Calculated properties

Formula & Space group & System & expt. & Theory & Remark & Result \\
\hline
tetragonal RuPt3 & P4/nmm & - & - & DFT (r2SCAN) & - & root-mean-square Fermi speed ⟨v_F²⟩^(1/2) 4.42 10⁵ m/s; a-axis plasma energy ħω_p 7.64 eV; Drude plasma frequency for E ∥ b 7.64 eV; plasma energy along the c direction 4.82 eV \\
Ag2ZnSiO4 & Pc & (100) surface & - & DFT (r2SCAN) & may be polar & specific surface energy 0.8 J/m2 \\
chalcopyrite CuGaTe2 & - & temperature: 600, bands: hse06, carriers: holes, doping: 19 & - & strained cells' levels (r2SCAN, without spin-orbit coupling) & - & DP constant for holes 2.2 eV \\
hexagonal Ta2V3Si & P63/mmc & (20-23) slab & - & DFT (r2SCAN) & - & specific surface energy 2.9 J/m2 \\
tetragonal ScNbNi2Sn2 & I-42d & temperature: 300, grain: 20 & - & r2SCAN+rVV10 & - & largest principal value of the r2SCAN BTE lattice thermal conductivity tensor at 300 K 13.38 W m⁻¹ K⁻¹; average lattice thermal conductivity κL at 300 K without isotope scattering (Boltzmann transport equation, r2SCAN) 13.52 W m⁻¹ K⁻¹; 4-phonon to total scattering rate ratio for heat-carrying modes (phonon BTE, r2SCAN, 300 K) 2.0 %; phonon MFP at 50% of cumulative κL at 300 K from the Boltzmann transport equation with r2SCAN 72.2 nm; phononic thermal conductivity κph parallel to the crystallographic a axis at 300 K from the BTE at the r2SCAN level 13.38 W m⁻¹ K⁻¹; phonon thermal conductivity along b at 300 K from r²SCAN Boltzmann transport calculations 13.38 W m⁻¹ K⁻¹ \\
orthorhombic ZrTaOs & Imma & (001) slab & - & DFT (r2SCAN) & - & specific surface energy 2.9 J/m2 \\
rhombohedral CaMnO3 & R-3 & - & CaMnO3 (Pnma): formation enthalpy -2.566 eV/atom (powder) & r2SCAN+U & - & ΔHf -2.5 eV per atom \\
tetragonal Cu2AlBS4 & I-4 & - & - & a learned potential, Reuss's bound at 300 K, on a structure that the potential relaxed and DFT didn't & - & MLIP-predicted bulk modulus (Reuss average) at 300 K 98.3 GPa \\
tetragonal La3Si6N11 & P4bm & - & - & hybrid DFT (HSE06) & - & calculated lowest direct bandgap 4.35 eV; bandgap calculated with spin–orbit coupling (SOC) 4.35 eV; volumetric mass density 4.89 g/cc; ΔE vs. competing phases -35 meV per atom \\
tetragonal MgZrN2 & I41/amd & - & - & r2SCAN with independent particles and HSE06's gap & - & polarization-dependent absorption edge shift 0.20 eV; electronic contribution to the relative permittivity at the independent-particle level 7.29 \\
K2GeAs2 & Ibam & - & - & DFT (r2SCAN) & - & ΔHf -0.5 eV per atom \\
rhombohedral La2Pd15Cd2 & R-3m & spin-orbit: if heavy & - & DFT (r2SCAN) & - & ρ(300 K) for 8 nm × 8 nm wire (r2SCAN, SOC-corrected where applicable) 79.1 micro-ohm cm \\
triclinic Cu5Cr2O10 & P-1 & - & - & r2SCAN+U & - & volume per atom 12 A^3/atom \\
orthorhombic Sc6Co5 & Immm & (100) slab & - & DFT (r2SCAN) & - & workfunction 3.9 eV \\
tetragonal MgCdS2 & P-4m2 & - & - & r2SCAN+rVV10 & - & bulk elastic modulus 62 GPa \\
Ti4CN & P21/c & - & - & DFT (r2SCAN) & - & ρ(300 K) for 8 nm × 8 nm wire (r2SCAN, SOC-corrected where applicable) 44.9 micro-ohm cm; Drude relaxation time at 300 K (r2SCAN, with any spin-orbit correction) 13.4 fs; electrical resistivity due to phonon scattering at 77 K in the Ziman approximation, using r2SCAN with any correction for spin-orbit interaction 2.10 micro-ohm cm; r2SCAN plasma energy including any spin-orbit correction 3.50 eV; r2SCAN phonon-limited temperature coefficient of resistivity α at 300 K with any correction for spin-orbit coupling 0.439 % per K; maximum-to-minimum directional resistivity ratio from r2SCAN with any spin-orbit coupling correction 1.35 \\
tetragonal NbSiO4 & I41/amd & - & - & hybrid DFT (HSE06) & - & net magnetic moment μ 0.0 μ_B/atom \\
ZnSnSb2 & I-42d & - & - & r2SCAN+rVV10 & - & ΔHf -0.1 eV per atom \\
tetragonal VSiO4 & I41/amd & - & - & hybrid DFT (HSE06) & with a line 91% as strong at 1112 cm⁻¹ & wavenumber of the most intense Raman band calculated with HSE06 462 cm⁻¹ \\
hexagonal MgHfB4 & P6/mmm & - & - & DFT-PBEsol & - & net magnetic moment μ 0.0 μ_B/atom \\
tetragonal Nb2Mo & I4/mmm & - & - & r2SCAN+rVV10 & - & volume per atom 17 A^3/atom \\
monoclinic TiNb2C2 & C2/c & (11-1) slab & - & DFT (r2SCAN) & - & workfunction 3.4 eV \\
orthorhombic NiMnO2F2 & Cmmm & - & - & r2SCAN+U & - & shear modulus 75 GPa; Young's modulus of elasticity 198 GPa \\
NiAs-type ScTe & - & wavelength: 633, thickness: 10 & - & r2SCAN, for the best-conducting or the mean polarisation & - & lowest plasmon energy for the most conductive or the average polarisation 2.00 eV \\
Ti3O5 & Cmcm & - & - & DFT (r2SCAN) & - & shear modulus 68 GPa; Young's modulus of elasticity 183 GPa \\
cubic ZrRu3C & Pm-3m & - & - & DFT (r2SCAN) & - & volumetric mass density 9.99 g/cc; ΔE vs. competing phases 30 meV per atom; cohesion energy 6.81 eV per atom; density of states at the Fermi level 0.27 per eV per atom \\
monoclinic PbSiTe2 & Pm & - & - & Boltzmann equation in r2SCAN+rVV10 & - & fractional contribution of intermode tunnelling to κph at T = 300 K from the phonon Boltzmann equation in r2SCAN 5.70 %; lattice thermal conductivity anisotropy ratio κ_max/κ_min at 300 K (BTE, r2SCAN) 2.34; r2SCAN BTE phonon thermal conductivity κph in the direction of poorest heat conduction at 300 K 0.94 W m⁻¹ K⁻¹; r2SCAN BTE mode-averaged phonon linewidth normalized by frequency at 300 K 4.36 %; r²SCAN+rVV10 κl,avg at T = 300 K 1.52 W m⁻¹ K⁻¹ \\
hexagonal Pd2Ge & - & - & - & anisotropic Eliashberg theory in PBEsol & - & superconducting transition temperature from anisotropic Eliashberg theory 0.0 K \\
monoclinic CaLa4Mo2O12 & C2/m & - & - & r2SCAN+U & - & bulk elastic modulus 126 GPa \\
ScIn & P4/mmm & - & - & DFT (r2SCAN) & - & bulk elastic modulus 72 GPa \\
tetragonal HgBeS2 & I-42d & - & - & HSEsol & - & ΔHf -0.7 eV per atom \\
hexagonal Rh2Sn3 & P63/mmc & - & - & DFT (r2SCAN) & - & volumetric mass density 9.12 g/cc; ΔE vs. competing phases 43 meV per atom; cohesion energy 4.50 eV per atom; density of states at the Fermi level 0.33 per eV per atom \\